{"formula": "cubic VIrPb", "sg": "F-43m, cubic", "xc": "LDA", "atomic volume [Å3/atom]": 18.6}
{"formula": "tetragonal Ba2Ag2SeTeH2", "sg": "P4mm, tetragonal", "xc": "r2SCAN", "lowest zone-center optical phonon frequency (negative if imaginary) [cm-1]": 36.71}
{"formula": "La2GdAl3Te6", "sg": "P1", "xc": "MACE-MPA-0 (machine-learned potential)", "shear modulus (VRH average) [GPa]": 27.80, "Young's modulus (Voigt–Reuss–Hill average) [GPa]": 69.48, "maximum phonon frequency at Γ (simulation cell) [cm-1]": 246.4, "formation energy referenced to the Pm phases of LaAlTe2 and GdAlTe2 [meV/atom]": 4.355, "Poisson's ratio (Hill)": 0.250, "polycrystalline longitudinal sound velocity [km s⁻¹]": 3.692}
{"formula": "Hg4Se3Te", "sg": "R-3m", "xc": "PET-MAD-S 1.6 (machine-learned potential)", "remark": "without LO-TO splitting", "highest Γ-point phonon frequency [cm-1]": 136}
{"formula": "Mg3ZnO4", "sg": "P4/mmm", "case": "-4.5% uniaxial strain along [100]", "xc": "LDA", "atomic volume [Å3/atom]": 8.9}
{"formula": "PdPt3S8", "sg": "P-3m1", "xc": "r2SCAN+D3(BJ)", "crystallographic density D_x [g cm⁻³]": 7.132, "mean NN distance [Å]": 2.386, "a [Å]": 7.097, "lattice parameter c [Å]": 5.061, "avg. distance from Pd to its 6 NNs [Å]": 2.393, "avg. distance from Pt to its 6 NNs [Å]": 2.386}
{"formula": "cubic CaGeF6", "sg": "Fm-3m, cubic", "xc": "PBEsol", "formation energy [eV atom⁻¹]": -3.08}
{"formula": "monoclinic SiO2 (silica)", "sg": "C2, monoclinic", "case": "-1.6% isotropic strain within the (010) plane", "xc": "r2SCAN+rVV10", "computed E_g (direct) [eV]": 6.253, "measured": "unstrained SiO2 (P42/mnm): optical gap = 8.75 eV (single crystal, 290 K, optical absorption threshold)"}
{"formula": "orthorhombic MgSiSb2", "sg": "Pna2_1, orthorhombic", "xc": "PBEsol", "remark": "doubtful", "average electronic part of the relative permittivity": 12.77, "directionally averaged long-wavelength refractive index": 3.573}
{"formula": "Mg2Pb3S3Se2", "sg": "R-3m", "xc": "M08-HX", "computed band gap [eV]": 3.09}
{"formula": "cubic LiZrRhPb", "sg": "F-43m, cubic", "xc": "HSE06", "computed band gap [eV]": 1.60}
{"formula": "tetragonal ordered Mg0.5Cd0.5Sc4Zr", "sg": "I4/mmm, tetragonal", "case": "+1.6% isotropic strain within the (110) plane", "xc": "PET-OMat-S (machine-learned potential)", "lowest zone-center optical phonon frequency (negative if imaginary) [cm-1]": 64.41}
{"formula": "CsAlC2S2O4", "sg": "P-1", "xc": "HSE06", "formation energy [eV atom⁻¹]": -1.37}
{"formula": "Ba4SnSiS8", "sg": "Pm", "xc": "PET-OMat-S (machine-learned potential)", "remark": "doubtful: the cell and its end members may not have kept one structure", "formation energy referenced to the P21/m phases of Ba2SiS4 and Ba2SnS4 [meV/atom]": 7.329}
{"formula": "NiAs-type AuSn", "case": "-0.5% [0001] uniaxial strain", "xc": "HSE12", "lowest zone-center optical phonon frequency (negative if imaginary) [cm-1]": 52.39}
{"formula": "Y2O", "sg": "Fddd", "xc": "PBEsol", "atomic volume [Å3/atom]": 19.4}
{"formula": "orthorhombic Mg4Mn3RuAl4", "sg": "Immm, orthorhombic", "xc": "MACE-MPA-0 (machine-learned potential)", "formation energy [eV atom⁻¹]": -0.02}
{"formula": "NaMg2InSe3S", "sg": "Cm", "xc": "PBEsol", "shear modulus (VRH average) [GPa]": 11.16, "Young's modulus (Voigt–Reuss–Hill average) [GPa]": 30.65, "maximum phonon frequency at Γ (simulation cell) [cm-1]": 318.8, "formation energy referenced to the I-42m phases of NaMg2InSe4 and NaMg2InS4 [meV/atom]": 1.400, "Poisson's ratio (Hill)": 0.374, "polycrystalline longitudinal sound velocity [km s⁻¹]": 3.981}
{"formula": "tetragonal NbVAu2", "sg": "P4/mmm, tetragonal", "case": "+1.5% isotropic strain within the (110) plane", "xc": "PET-OMat-S (machine-learned potential)", "lowest zone-center optical phonon frequency (negative if imaginary) [cm-1]": 61.21}
{"formula": "monoclinic ScInS3", "sg": "P2_1/m, monoclinic", "xc": "HSE06", "computed E_g (direct) [eV]": 2.935}
{"formula": "LaGa2", "sg": "P6/mmm", "xc": "optB88-vdW", "formation energy [eV atom⁻¹]": -0.72, "measured": "formation enthalpy = -207 kJ/mol, or -0.7151 eV/atom (298.15 K, liquid gallium solution calorimetry)"}
{"formula": "smithsonite (zinc carbonate)", "sg": "R-3c, rhombohedral", "case": "-3% isotropic strain within the (11-20) plane", "xc": "r2SCAN", "a [Å]": 4.576, "lattice parameter c [Å]": 14.51, "crystallographic density D_x [g cm⁻³]": 4.625, "mean NN distance [Å]": 1.431, "shortest C–neighbor distance in the first coordination shell [Å]": 1.281, "distance from carbon to the furthest atom in its first coordination sphere [Å]": 1.282, "measured": "unstrained ZnCO3 (R-3c): density = 4.4 g/cm³ (298 K); unstrained ZnCO3 (calcite type (smithsonite), R-3c): a = 4.653, c = 15.025 Å (299 K, X-ray diffraction)"}
{"formula": "rhombohedral CsRb2WO3F3", "sg": "R3, rhombohedral", "xc": "HSE06", "remark": "doubtful: it includes the strain energy of another functional's geometry", "formation energy referenced to the R3 phases of Rb3WO3F3 and Cs3WO3F3 [meV/atom]": -6.034}
{"formula": "trigonal ordered K0.5Li2.5Bi", "sg": "P3m1, trigonal", "xc": "PET-OMat-S+D3(BJ) (machine-learned potential)", "K_0 [GPa]": 20}
{"formula": "trigonal LaAgCdP2", "sg": "P3m1, trigonal", "xc": "PET-OMAD-S (machine-learned potential)", "K_0 [GPa]": 75}
{"formula": "rhombohedral Hf2InO", "sg": "R3m, rhombohedral", "xc": "PBEsol", "lowest zone-center optical phonon frequency (negative if imaginary) [cm-1]": 62.95}
{"formula": "tetragonal GaAsS4", "sg": "I-4, tetragonal", "xc": "PBEsol", "ε(0)": 9.8}
{"formula": "AgRhS2", "sg": "R-3m", "xc": "HISS", "K_0 [GPa]": 103}
{"formula": "CaGe2Zn2", "sg": "I4/mmm", "xc": "HSE06", "computed band gap [eV]": 0.00}
{"formula": "Ta8Co3Si", "sg": "P422", "xc": "PBEsol", "polycrystalline longitudinal sound velocity [km s⁻¹]": 4.923, "transverse elastic wave velocity in the polycrystal [km s⁻¹]": 2.521, "Θ_D (elastic) [K]": 338.6}
{"formula": "CuInGeS4", "sg": "I-4", "case": "+3% biaxial strain in the (100) plane", "xc": "DD-RSH-CAM", "computed band gap [eV]": 2.74}
{"formula": "rhombohedral CdPbF6", "sg": "R-3, rhombohedral", "case": "-1.5% isotropic strain within the (0001) plane", "xc": "OFR2", "computed band gap [eV]": 2.41}